When ordered Sr0.5Ca0.5O (R-3m, No. 166) is calculated with DFT-PBE, the calculated E_g (direct) is 3.640 eV.

When Se (Pm-3m, No. 221) (+1.2% (001) biaxial strain) is calculated with r²SCAN+D3(BJ) (remark: doubtful), the E_strain is 3.385 meV per atom.

When Al2PAs (Pmn21) is calculated with DFT (LDA), the volume per atom is 21 Å^3/atom.

We ran AM05 on Ti4HfCN4 (R3m, No. 160) and found that its D(E) averaged from about 0.2 eV below to about 0.2 eV above E_F is 0.359 states/eV per atom.

We ran PBE0@PBE on cubic perovskite YAlO3 and found that its calculated E_g (direct) is 6.053 eV.

We ran DFT-PBEsol on SnMoSe4 (tin molybdenum selenide) (P3m1, No. 156) (remark: doubtful) and found that its D(E) averaged from about 0.2 eV below to about 0.2 eV above E_F is 0.297 states/eV per atom.

When Gd2SiWO8 (I-4, No. 82) is calculated with SCAN, the net spin moment is 1.2 Bohr magnetons per atom.

We ran PET-MAD-S 1.6+D3(BJ) (machine-learned potential) on zinc-blende GaSb (F-43m, No. 216) (cell parameters taken from AlSb) and found that its VRH shear modulus G is 28.40 GPa, its Hill-averaged Young's modulus is 70.49 GPa, its elastic constant C11 is 71.09 GPa, its elastic constant C12 is 32.48 GPa, its elastic constant C44 is 36.79 GPa and its ν_VRH is 0.241. When unstrained GaSb (F-43m) is measured, the shear modulus is 34.2 GPa (isotropic average of measured elastic constants), the C11 is 88.39 GPa (single crystal, 298 K), the C12 is 41.2 GPa (single crystal, 298 K, adiabatic) and the C44 is 43.16 GPa (298 K, ultrasonic wave velocities). When unstrained GaSb (zincblende, F-43m) is measured, the Young's modulus is 88 GPa (isotropic polycrystal average) and the Poisson's ratio is 0.31.

When VAsO5 (Pmn21, No. 31) is calculated with PBE+D3(BJ), the a is 3.596 Å, the b lattice parameter is 4.673 Å, the length of lattice vector c is 10.95 Å, the D_calc is 3.717 g/cm³, the average distance from each atom to its closest neighbor is 1.715 Å and the shortest O–neighbor distance in the first coordination shell is 1.584 Å.

When ordered In0.75Ga0.25P (P-43m, No. 215) is calculated with DFT-PBEsol, the softest optical mode frequency at q = 0 (negative if unstable) is 62.34 cm⁻¹ and the birefringence (n_e − n_o) is 0.000.

We ran revPBE on ordered Ta0.5Nb0.5O2 (Cmmm, No. 65) and found that its volume per atom is 12 Å^3/atom.

We ran DFT-PBE on 8H-SiC (+1.5% uniaxial deformation along [11-20]) and found that its volume per atom is 11 Å^3/atom. Experiment gives unstrained SiC (8-layer polytype, P63mc) a volume of 10.34 Å³/atom (diffraction).

When Na2GeO3 (Cmc21, No. 36) is calculated with DFT-r2SCAN, the volume per atom is 14 Å^3/atom. Experimentally, it has a volume of 13.83 Å³/atom (diffraction).

When thortveitite-type Y2Si2O7 (+0.8% uniaxial deformation along [001]) is calculated with DFT-PBE, the E_strain is 0.278 meV per atom and the applied uniaxial stress (σ > 0 for tension) is 0.963 GPa.

We ran DFT-PBEsol on Hf2SnSiO8 (Pm, No. 6) and found that its volume per atom is 11 Å^3/atom.

When Li16Nb2N8O (R-3, No. 148) (+0.8% (0001) biaxial strain) is calculated with DFT-PBE (remark: doubtful), the hole effective mass (harmonic mean over directions) is 2.683 m_e.